Calculated properties

compound; symmetry; case; method; calculated bandgap [eV]; measured
AlGa3N4; P3m1, trigonal; +2.4% biaxial strain parallel to (0001); DD-r²SCANH; 3.79; AlGa3N4 (alloy, P63mc): band gap = 3.95 eV (film, 106 nm, 300 K, spectroscopic ellipsometry)
ScAlGe2O7; C2, monoclinic; -; HSE06 hybrid DFT; 5.90; -
Al3Ga2Sb2As3; Cm; -; HSE06 hybrid DFT; 1.53; -
Mg4Se3Te; Cm; -1% uniaxial strain along [010]; mBJ; 3.15; -
NbCa5O6; C2/m, monoclinic; +2.4% strain along [100], no Poisson relaxation; r2SCAN meta-GGA; 0.00; -
Ga2Ag2SeSTe2; C2, monoclinic; +1% biaxial strain parallel to (001); HSE06 hybrid DFT; 1.36; -
Zn3Se2Te; Pmm2, orthorhombic; -; evGW@r²SCAN; 2.45; -
SrGa2Se2Te2; Cccm; -; HISS; 2.16; -
ZrSn2S3Se3; P3m1, trigonal; external pressure of 2 GPa; GW (G0W0@HSE06); 1.40; -
MgCuGaSe3; Cm; -; HISS; 1.79; -
YHBr2; P6_3/mmc, hexagonal; +2.4% equibiaxial strain in (0001), other strain components zero; HSE06+D3; 4.62; -
Ir2TaZr; Pm, monoclinic; -; WC; 0.00; -